{"formula": "rhombohedral CoHfO3", "sg": "R3c, no. 161", "xc": "MACE-MPA-0 (machine-learned potential)", "lowest optical phonon at the zone centre (negative if imaginary) [cm⁻¹]": 89.41}
{"formula": "rhombohedral K4PbP2", "sg": "R-3m, no. 166", "xc": "DFT-PBEsol", "bulk modulus [GPa]": 15}
{"formula": "rhombohedral MgZnSn2O6", "sg": "R3, no. 146", "case": "+1.2% biaxial strain in the (0001) plane", "xc": "DFT-PBEsol", "mean electron mass [electron masses]": 0.23}
{"formula": "LaSb5O12", "sg": "R-3m", "xc": "DFT (LDA)", "mean electron mass [electron masses]": 1.18}
{"formula": "W2S3Te", "sg": "P3m1", "case": "+1% uniaxial strain along [1-100], other dimensions held", "xc": "rev-vdW-DF2", "mean distance to the nearest neighbour [Å]": 2.478, "shortest distance from Te to its first shell of neighbours [Å]": 2.716, "longest distance from Te to its first shell of neighbours [Å]": 2.722}
{"formula": "orthorhombic CrO2 (chromium(IV) oxide)", "sg": "Pnma, no. 62", "case": "no spin", "xc": "DFT-PBEsol", "density of states within about 0.4 eV of the Fermi level [states/eV per atom]": 0.832, "energy relative to the ferromagnetic start [meV per Cr atom]": 401.5}
{"formula": "tetragonal BiCuSeO", "sg": "P4/nmm, no. 129", "xc": "PET-OMat-S (machine-learned potential)", "remark": "without LO-TO splitting", "top optical phonon [cm⁻¹]": 411}
{"formula": "tetragonal RbK2Mn2F7", "sg": "I4/mmm, no. 139", "case": "+1.5% biaxial strain in the (001) plane, other dimensions held", "xc": "vdW-DF", "remark": "not the ground state; doubtful", "hole mass (harmonic mean over directions) [m_e]": 1.363}
{"formula": "trigonal InScN2", "sg": "P3m1, no. 156", "case": "+1% biaxial strain in the (0001) plane", "xc": "DFT-PBE", "calculated band gap [eV]": 1.41}
{"formula": "orthorhombic YAg", "sg": "Cmcm, no. 63", "case": "on the lattice of CaAg", "xc": "DFT-PBE", "density of states within about 0.2 eV of the Fermi level [states/eV per atom]": 1.126, "mean Fermi velocity [10⁵ m/s]": 3.069}
{"formula": "trigonal InGaNSb", "sg": "P3m1, no. 156", "case": "on the lattice of InAlNSb", "xc": "revTPSS", "calculated band gap [eV]": 0.00}
{"formula": "BiSbTe3", "case": "two-dimensional crystal, +2.4% biaxial strain in its plane", "xc": "DFT-PBEsol", "mean distance to the nearest neighbour [Å]": 3.061, "height between the outermost atoms [Å]": 7.245, "shortest distance from Bi to its first shell of neighbours [Å]": 3.057, "longest distance from Bi to its first shell of neighbours [Å]": 3.240}
{"formula": "rhombohedral GaTe (gallium(II) telluride)", "sg": "R3m, no. 160", "case": "on the lattice of GaSe", "measured": "unstrained GaTe (monoclinic, C2/m): highest zone-centre phonon 283.8 cm⁻¹ (angle-resolved polarized Raman)", "xc": "PET-MAD-S 1.6+D3(BJ) (machine-learned potential)", "remark": "without LO-TO splitting", "top optical phonon [cm⁻¹]": 340}
{"formula": "zinc-blende scandium mononitride", "measured": "ScN (Fm-3m): formation enthalpy -284.5 kJ/mol (single crystal, 298 K)", "xc": "DFT-PBE", "energy of formation [eV per atom]": -1.61}
{"formula": "trigonal In2PSb", "sg": "P3m1, no. 156", "xc": "DFT-PBEsol", "remark": "doubtful: it includes the strain energy of another functional's geometry", "energy of formation [eV per atom]": -0.08}
{"formula": "KAlF4", "sg": "I-4m2", "xc": "HSE06+D3(BJ)-ATM", "calculated band gap [eV]": 8.61}
{"formula": "Ge2SSe", "sg": "Pmn21", "xc": "DFT-PBE", "remark": "doubtful", "mean electron mass [electron masses]": 0.32}
{"formula": "Mo2SeTe3", "sg": "P3m1", "case": "+0.75% biaxial strain in the (0001) plane", "xc": "DFT-PBE", "calculated smallest direct gap [eV]": 0.842}
{"formula": "monoclinic MoNb7N8", "sg": "P2/m, no. 10", "xc": "PET-OMat-S (machine-learned potential)", "bulk modulus [GPa]": 281}
{"formula": "trigonal YTi2Si2", "sg": "P-3m1, no. 164", "xc": "DFT-PBEsol", "calculated band gap [eV]": 0.00}
{"formula": "tetragonal CrTi5ZrN7", "sg": "I4mm, no. 107", "case": "+3.6% shear strain between [001] and [100]", "xc": "DFT-PBEsol", "net moment [μB per atom]": 0.15}
{"formula": "YPb2TaO6", "sg": "Pmm2", "xc": "DFT-PBE", "mean electron mass [electron masses]": 0.41}
{"formula": "monoclinic Ga2Al2SiO8", "sg": "C2/m, no. 12", "case": "+1.6% biaxial strain in the (001) plane", "xc": "DFT-PBE", "longest distance from Al to its first shell of neighbours [Å]": 2.034, "strain normal to the (001) plane [%]": -0.923}
{"formula": "orthorhombic InS (indium(II) sulfide)", "sg": "Pnnm, no. 58", "case": "+4.5% shear strain between [100] and [001]", "measured": "unstrained InS (orthorhombic, Pnnm): smallest direct gap 2.58 eV (single crystal, 10 K, optical absorption)", "xc": "B3LYP", "calculated smallest direct gap [eV]": 2.897}